Compound  Space group  Functional  Atomic volume [Å3/atom]  experimental value
La3MgSn12  P4/mmm, tetragonal  r²SCAN  27.1  -
CsHgInBr4  C2/m, monoclinic  r2SCAN+rVV10  38.2  -
Ba3S4I2  C2/c, monoclinic  r2SCAN+rVV10  32.9  -
MgZnMnSiO6  Cmce  r2SCAN+U  10.6  -
BaBi2Sb  P4/mmm, tetragonal  r2SCAN+rVV10  32.4  -
NpCoBeP2  I-4m2, tetragonal  r²SCAN  14.2  -
PbYb2Se4  Pnma  r2SCAN+rVV10  26.8  -
Ag3PTe4  Pmn2_1, orthorhombic  r2SCAN+rVV10  29.7  -
Y2In3UTe6  C2/m  r2SCAN+rVV10  33.8  -
NaScCr2O8·2H2O  C2/c, monoclinic  r²SCAN  11.1  -
K4NaZn3F12  Im-3m  r²SCAN  13.6  -
TiHSeBr  R3m, rhombohedral  r2SCAN+rVV10  16.8  -
GaH4Br  P1, triclinic  r2SCAN+rVV10  17.4  -
pure-silica chabazite (SiO2)  R-3m  r²SCAN  22.0  SiO2 (P3221): volume 12.56 Å³/atom (298 K, diffraction)
Ba2RhIrGa6  C2/m, monoclinic  r²SCAN  22.1  -
ThAu2P2  P-3m1, trigonal  r²SCAN  20.8  -